Computed values

rev-vdW-DF2 gives a boron substitutional on germanium (site 3 of 4) in Ge4SSe3 (Pm) (1 in 16) (remark: doubtful) a net magnetic moment of the simulation cell (spin only) of 0.390 μ_B and a largest local spin magnetic moment μ_spin of 0.052 μ_B.

hybrid DFT (HSE06) gives the (100) face of Li2MgZrO4 (I-4m2) (10.5 Å film) a calculated minimum vertical band gap of 4.767 eV.

DFT (PBE) predicts that lithium hydrosulfide (LiHS) (Pcca) has a unit-cell edge length a of 12.36 Å, a lattice parameter b of 3.940 Å and a lattice parameter c of 7.878 Å.

DFT-LDA gives In3Sb (Pmm2) a density of 7.651 g/cc, an avg. NN distance r_NN of 3.102 Å, a unit-cell edge length a of 3.102 Å, a lattice parameter b of 5.349 Å, a lattice parameter c of 6.099 Å and an average distance from In to its 12 nearest neighbors of 3.312 Å.

DFT (PBE) gives the (110) face of WNi (P4/mmm) (7.5 Å film) a work function φ of 4.40 eV.

DFT (PBE) gives a (101) film of MnGa (about 9 Å thick ({111} on the underlying cubic axes), with Al for the outermost Ga) a net magnetic moment μ of 1.35 μ_B/atom.

r²SCAN+D4 predicts that the (010) surface of β-Ag2Te (P21/c) (9.1 Å film) has an electron affinity of 4.09 eV.

vdW-DF-cx gives a free-standing 2D crystal of SnGeBi4Te8 (C2/m) (2 layers) an ionization potential (IP) of 5.04 eV.

MACE-MPA-0 (machine-learned potential) predicts that the (100) surface of η2-AlCu (C2/m) (11.0 Å film) has a surface energy of 1.42 J/m^2.

DFT (PBE) predicts that spinel MnRh2O4 (remark: not the ground state) has a volume of 11.6 Å3/atom.

DFT (PBEsol) predicts that the (110) face of sodium bismuthide (Na3Bi) (Fm-3m) (10.7 Å film) has a work function φ of 3.28 eV.

DFT (PBE) predicts that MgZnO2 (R-3m) (remark: doubtful: it includes the strain energy of another functional's geometry) has a ΔH_f of -2.07 eV/atom.

Experimentally, the (110) surface of ZnS (F-43m) has an electron affinity of 3.8 eV ((110) face, photoemission ionisation energy minus band gap). LAK gives the (110) face of zinc-blende ZnS (F-43m) (3.9 Å film) an electron affinity of 2.99 eV.

PBE+D3(BJ) predicts that a neutral Cu interstitial in NbSSe (P3m1) (36-atom cell) has a max. displacement of host atoms of 0.286 Å.

r²SCAN+rVV10 gives the (11-20) face of In3PAs2 (P3m1) (8.5 Å film) (remark: doubtful: it includes the strain energy of another functional's geometry) a surface energy of 0.71 J/m^2.

DFT (r2SCAN) gives Si6Ge2CSn3 (Cm) a volume of 21.8 Å3/atom.

DFT (PBEsol) gives TiNbGe2Si2 (F222) a volume of 14.9 Å3/atom.

DFT (PBEsol) gives InGaAlSb3 (P3m1) a frequency of the lowest Γ-point optical mode (negative values denote imaginary frequencies) of 33.82 cm^-1.

DFT (PBE) predicts that the (010) face of BeZn2S2Te (Imm2) (7.8 Å film) has a surface energy of 0.37 J/m^2.

In the lab, SrTiO3 (Pm-3m) shows a Young's modulus of 267 GPa and a Poisson's ratio of 0.236. In the lab, SrTiO3 (perovskite, Pm-3m) shows a shear modulus of 116.78 GPa (298 K, Hill average of single-crystal elastic constants, ultrasonic pulse). rigid-ion Morse (force field) predicts that strontium titanate (SrTiO3) (P4/mbm) has a G_H of 96.32 GPa, an E_VRH of 242.8 GPa, a single-crystal elastic constant C11 of 255.1 GPa, a single-crystal elastic constant C12 of 125.9 GPa, a single-crystal elastic constant C44 of 125.9 GPa and a Poisson's ratio (Voigt–Reuss–Hill average) of 0.261.

PBE+D3(BJ) gives NbWO4 (Cm) a ΔH_f of -2.09 eV/atom.

DFT (r2SCAN) predicts that a neutral oxygen vacancy (4-fold site) in Ba2LaNbO6 (C2/m) (40-atom cell) (remark: doubtful: the moment doesn't fit the electron count, so bands are partly filled on this k-mesh) has a net magnetic moment of the simulation cell (spin only) of 1.105 μ_B and a largest local spin magnetic moment μ_spin of 0.101 μ_B.

DFT (PBEsol) gives the (010) face of Zn2SSe (Cm) (3.9 Å film) an electron affinity of 3.29 eV.

DFT (r2SCAN) predicts that a magnesium substitutional on indium in Zr2InC (P6_3/mmc) (under -3% of biaxial strain in the (0001) plane (on the ordered crystal's own axes), 12.5% Mg) has an average DOS within approximately ±0.4 eV of the Fermi level of 0.393 states/eV per atom.